Task: estimate the GGA-PBE result for Heusler DyPd2Bi (compare: mixture) (remark: 4f levels left out).
Answer: volume in PBE 20.89 Å³ per atom and formation energy in PBE -0.740 eV per atom

Q: What does GGA-PBE give for TlSe-type In0.5Ga0.5Te (compare: elements)?
A: The volume in PBE is 31.25 Å³ per atom and the formation energy in PBE is -0.299 eV per atom.

In the lab, Zr2CuSb3 (P-4m2) shows a volume of 22.51 Å³/atom (diffraction).
Task: estimate the GGA-PBE result for Zr2CuSb3 (P-4m2) (compare: mixture).
Answer: volume in PBE 22.32 Å³ per atom and formation energy in PBE -0.471 eV per atom

Q: What does GGA-PBE give for Li6Ba2Au (P4mm) (compare: mixture)?
A: The volume in PBE is 29.10 Å³ per atom and the formation energy in PBE is -0.150 eV per atom.